| compound | symmetry | functional | incompressibility [GPa] | expt. |
|---|---|---|---|---|
| Al15CrN16 | P3m1 | DFT (r2SCAN) | 208 | - |
| Co9Ti3Si16B2O50 | Cm | r²SCAN+U+rVV10 | 67 | - |
| CsPb26Se26Br | Fm-3m | DFT (r2SCAN) | 47 | - |
| C15 TiFe2 | Fd-3m | DFT (r2SCAN) | 145 | TiFe2 (P63/mmc): bulk modulus = 193 GPa (powder, energy-dispersive XRD in diamond anvil cell) |